| crystal | space group | system | theory | calculated min. direct gap [eV] | experiment |
|---|---|---|---|---|---|
| SnSi3 | P3m1, no. 156 | (11-20) surface plane, H-terminated 8.0 Å slab | DFT-LDA | 1.874 | - |
| BiInSe2Te | R3m | sheet, 1 layer | r2SCAN+D4 | 0.714 | - |
| wurtzite GaAs | P63mc | (10-10) surface, 13.8 Å film | HSE06@PBE | 1.598 | bulk GaAs (zincblende, F-43m): band gap 1.42 eV (300 K, spectroscopic ellipsometry) |
| indium monotelluride (InTe) | P63/mmc, no. 194 | sheet, layer count 1 | PBE+D2 | 1.651 | InTe (P63/mmc): band gap 2.1 eV (film, 1 layer, scanning tunnelling spectroscopy) |